DFT results

[PBEsol] LaYGe4 (P6/mmm), 1 + 1 superlattice: energy of formation = -0.64 eV/atom
[LDA] CSeZr₂ MAX phase: calculated band gap = 0.00 eV; vs experiment: band gap = 0 eV (211 MAX phase, hexagonal, metallic, no gap)
[PBE] AlSbO4 (P63mc): density = 2.444 g/cm³, mean distance to the nearest neighbour = 1.765 Å, lattice constant a = 5.892 Å, lattice constant c = 9.616 Å, mean distance from Sb to its 4 nearest neighbours = 1.862 Å
[PET-OMat-S (machine-learned potential)] monoclinic BiNi₃SbSn₂ (#6), SL with (m, n) = (2, 2): shear modulus (Hill average) = 36.81 GPa, Young's modulus (Hill average) = 97.24 GPa, Poisson's ratio (Hill average) = 0.321, longitudinal speed of sound in a polycrystal = 3.887 km/s, transverse speed of sound in a polycrystal = 1.996 km/s, elastic Debye temperature = 249.0 K